[r2SCAN+D3(BJ)] As2Cl2PtZr (space group P2/m), at 6 gigapascals: volume = 20 Å3/atom
[MACE-MPA-0 (machine-learned potential)] C2HgPbTi4 (space group P-6m2): volume = 15 Å3/atom
[PET-OMat-S (machine-learned potential)] MgZnO2 (space group R-3m), +1.5% biaxial strain in the (0001) plane: volume = 10 Å3/atom
[DFT-PBE] ZrSi3O8 (space group R3m): volume = 20 Å3/atom
[DFT-PBEsol] CGe2Si2Sn (space group Imm2): volume = 19 Å3/atom
[PET-OMat-S (machine-learned potential)] CoRu (space group Cm), -1.5% [001] uniaxial strain: volume = 12 Å3/atom
[PBE+U] F11Hf2LiNi (space group C2/m): volume = 14 Å3/atom
[revPBE+D3(BJ)] ClHg2Sb (space group R3m): volume = 33 Å3/atom
[rigid-ion Morse (force field)] rhombohedral BaTiO3 (space group R3m), -1% uniaxial strain along [0001] (remark: doubtful): volume = 13 Å3/atom; vs expt.: unstrained BaTiO3 (R3m): volume = 12.83 Å³/atom (diffraction)
[PET-OMat-S (machine-learned potential)] ordered CoCuAl0.5Ga0.5As (space group Pm), -1.2% equibiaxial strain in (100): volume = 14 Å3/atom
[MACE-MPA-0 (machine-learned potential)] CaHgSe3Sn (space group P-6): volume = 35 Å3/atom
[PW91] CaPtF6 (space group R-3): volume = 16 Å3/atom; vs expt.: volume = 14.64 Å³/atom (diffraction)
[DFT-r2SCAN] SnSi3 (space group P3m1), at 6 GPa: volume = 22 Å3/atom
[MACE-MPA-0 (machine-learned potential)] Ag2LiScF6 (space group Fm-3m), at 6 GPa: volume = 12 Å3/atom
[PET-MAD-S 1.6 (machine-learned potential)] ordered Zr0.5Hf0.5O2 (space group I-4m2), +1.5% equibiaxial strain in (001): volume = 14 Å3/atom
[DFT (LDA)] tetragonal strontium hafnate (space group I4/mcm): volume = 13 Å3/atom